Calculated properties

In experiments on LaAlO3 (Pm-3m), the volume is 11.11 Å³/atom (diffraction). cubic lanthanum aluminate (space group Pm-3m) was studied in r²SCAN+D3(BJ)-ATM, where its cell volume per atom equals 10.8 Å³ per atom.
CuRu4Ta3 (space group Pmmm) (uniaxial strain ∥ [001]: +1.5%) was studied in GGA-PBEsol, where its cell volume per atom equals 14.9 Å³ per atom.
Within rVV10, Ca2Cl2MnO2 (space group I4/mmm) is found to have a cell volume per atom of 16.4 Å³ per atom.
Al2B5N6P (space group R3m) was studied in GFN1-xTB (tight binding), where its cell volume per atom equals 8.4 Å³ per atom.
Within r²SCAN+rVV10, WNbTe4 (space group Amm2) is found to have a cell volume per atom of 26.5 Å³ per atom.
Within PET-OMat-S (machine-learned potential), Al4GaInN6 (space group Cm) is found to have a cell volume per atom of 11.6 Å³ per atom.
Measurements on unstrained Li2O (Fm-3m) find a volume of 8.19 Å³/atom (diffraction). lithium oxide (space group Fm-3m) (uniaxial strain ∥ [001]: -0.5%) was studied in PBEsol+D3(BJ), where its cell volume per atom equals 7.7 Å³ per atom.
Within PET-OMAD-S (machine-learned potential), SnGePb4 (space group P3m1) is found to have a cell volume per atom of 36.8 Å³ per atom.
In experiments on unstrained Si (Fd-3m), the volume is 20.02 Å³/atom (diffraction). silicon (space group C2/m) (uniaxial strain ∥ [100]: -1%) was studied in spline MEAM (force field), where its cell volume per atom equals 20.2 Å³ per atom.
Within GGA-PBEsol, AsNSc2 (space group P4/mmm) is found to have a cell volume per atom of 15.8 Å³ per atom.
Experimentally, unstrained Co2FeGa (Fm-3m) has a volume of 11.80 Å³/atom (diffraction). full-Heusler Co2FeGa (under biaxial strain of +0.8% in the (001) plane) was studied in HSE03, where its cell volume per atom equals 12.1 Å³ per atom.
Within MACE-MPA-0 (machine-learned potential), Ir2ScZr (space group P4/mmm) (remark: doubtful: it relaxed to a cell whose proportions differ from the given one's by over 8%) is found to have a cell volume per atom of 17.5 Å³ per atom.
Mg2Pb4Se5Te (space group P3m1) was studied in r²SCAN+SOC, where its cell volume per atom equals 35.1 Å³ per atom.
Experiment gives ScS (Fm-3m) a volume of 17.23 Å³/atom (diffraction). Within HSEsol, rock salt scandium monosulfide is found to have a cell volume per atom of 17.0 Å³ per atom.
K2Se3Sn (space group P-1) (under biaxial strain of -0.5% in the (001) plane) was studied in PET-OMAD-S (machine-learned potential), where its cell volume per atom equals 32.6 Å³ per atom.
Within HSE06 hybrid DFT, CoGeTi (space group P-62m) (under biaxial strain of +3.6% in the (0001) plane) (remark: doubtful) is found to have a cell volume per atom of 13.7 Å³ per atom.
NPSr2 (space group Cm) was studied in r²SCAN+SOC, where its cell volume per atom equals 26.8 Å³ per atom.
As measured, unstrained AlSb (F-43m) has a volume of 28.86 Å³/atom (diffraction). Within PET-OMAD-S (machine-learned potential), wurtzite aluminum antimonide (under biaxial strain of +1.5% in the (0001) plane) is found to have a cell volume per atom of 29.7 Å³ per atom.
CuMoNbTi (space group F-43m) (under biaxial strain of +0.5% in the (001) plane) was studied in r²SCAN+SOC, where its cell volume per atom equals 15.6 Å³ per atom.
In the lab, unstrained Pd (Fm-3m) shows a volume of 14.71 Å³/atom (diffraction). Within AM05, Pd (space group Fm-3m) (-1.6% biaxial strain in the (110) plane) is found to have a cell volume per atom of 14.3 Å³ per atom.
Within PBEsol+D3(BJ), BaO8Sb2Sn (space group P-3m1) is found to have a cell volume per atom of 17.3 Å³ per atom.
Cs3SO4Br (space group P-43m) was studied in r2SCAN meta-GGA, where its cell volume per atom equals 30.9 Å³ per atom.
Within DFT-LDA, AgF6InRb2 (space group Fm-3m) is found to have a cell volume per atom of 16.5 Å³ per atom.
CdF6Hf (space group Fm-3m) was studied in PET-MAD-S 1.6 (machine-learned potential), where its cell volume per atom equals 18.7 Å³ per atom.